Calculations on natalyite (VNaSi2O6) with r²SCANh yield a lattice constant a of 9.630 Å, a lattice constant b of 8.693 Å, a lattice constant c of 5.291 Å and a cell angle β of 106.74 degrees. Measurements on VNaSi2O6 (C2/c) find a = 9.634, b = 8.741, c = 5.296 Å (on the paper's own axes).